Calculated properties

When the (10-11) surface of LaPt3Ga2 [P6/mmm] is calculated with RPA, on RPBE's structures, the CO adsorption energy (RPA) is -0.84 eV.
We ran r²SCAN on MnFe3Al4 [P4/mmm] and found that its formation energy is -0.26 eV/atom.
We ran r²SCAN on the (100) face of Ag$_{3}$Sb [Pmmn] and found that its workfunction is 4.35 eV.
We ran r²SCAN on IrNb [P4/mmm] and found that its mean atomic volume is 15.8 A^3/atom. In the lab, IrNb (P4/mmm) shows a volume of 15.67 Å³/atom (diffraction).
We ran optB86b-vdW on the (0001) face of AuPd$_{2}$Te$_{6}$ [P$\bar{3}$1m] and found that its surface energy per unit area is 0.42 J/m^2.
When VSnO$_{4}$ [I4$_{1}$md] is calculated with r²SCAN, the bulk modulus K is 206 GPa.
When PtCa$_{2}$O$_{4}$ [Cmmm] is calculated with HSE, the computed bandgap energy is 3.11 eV.
We ran r²SCAN on the (10-12) surface of MgAs2O6 [P-31m] and found that its surface energy per unit area is 0.92 J/m^2.
When Zr$_{2}$Y$_{3}$N$_{4}$ [P$\bar{3}$m1] is calculated with r2SCAN+D4, the shear elastic modulus is 77 GPa and the E is 197 GPa.
When Nb3NiSi3 [C2/m] is calculated with r²SCAN, the E$_{ad}$ of F using r²SCAN is -1.459 eV.
We ran HSE06+D3 on Zn(OTf)2 [R$\bar{3}$] and found that its computed bandgap energy is 8.14 eV.
When Co$_{3}$Sr$_{4}$O$_{10}$ [P2$_{1}$/c] is calculated with r²SCAN (remark: the magnetic order is undecided), the max. atomic moment is 0.79 Bohr magnetons, the saturation magnetic polarisation J$_{s}$ is 0.17 T and the energetic preference for ferromagnetism over the lowest-lying alternative ordering is -1 meV per magnetic atom.
We ran r²SCAN on the (100) face of lead hafnium oxide [I4/m] and found that its surface energy per unit area is 0.43 J/m^2.
We ran r²SCAN on Nb$_{3}$Sn$_{5}$O$_{12}$F [P6$_{3}$/m] and found that its mean atomic volume is 17.3 A^3/atom.
When KZnScTe3 [Cmcm] is calculated with G0W0@r2SCAN (with r2SCAN's spin-orbit coupling added), the computed minimum direct band gap (G0W0+SOC) is 2.03 eV and the computed difference between the direct and fundamental band gaps (G0W0+SOC) is 0.02 eV.
We ran GGA-PBEsol on the (221) face of Zr$_{2}$ScSb [P4$_{2}$/mmc] and found that its surface energy per unit area is 1.48 J/m^2.
We ran r2SCAN+rVV10 on Ag2HgGeTe3Se [Cm] and found that its mean atomic volume is 29.9 A^3/atom.
We ran RPBE on the (210) surface of ZrMnAs [Pnma] and found that its non-dissociative CO adsorption energy with the RPBE functional is -1.83 eV.
When Ga$_{4}$RuCo$_{3}$ [Pmmm] is calculated with r²SCAN, the bulk modulus K is 179 GPa.
We ran r2SCAN+U on CrGaSbO$_{6}$ [P4$_{2}$nm] and found that its shear elastic modulus is 98 GPa and its E is 257 GPa.
When rhodium at an interstitial site (Rh$_\text{i}$) in SiTeS [P2$_{1}$/c] is calculated with the study of a defect (r2SCAN+rVV10, against HSE06's band edges), the formation energy of the defect with the Fermi level at mid-gap, under growth conditions that favour it is 2.17 eV and the ΔE$_{f}$ of the interstitial (E$_{F}$ at mid-gap, μ of the pure element) is 0.69 eV.
We ran a search for surface states (r2SCAN) on ordered In$_{0.125}$Ga$_{0.875}$As [F$\bar{4}$3m] and found that its computed E$_{g}$(surface, semilocal) is 0.68 eV.
We ran r²SCAN on GaCu [Pnma] and found that its net spin moment is 0.00 μB/atom.
We ran r²SCAN on yttrium oxytungstate [P2/c] and found that its net spin moment is 0.00 μB/atom.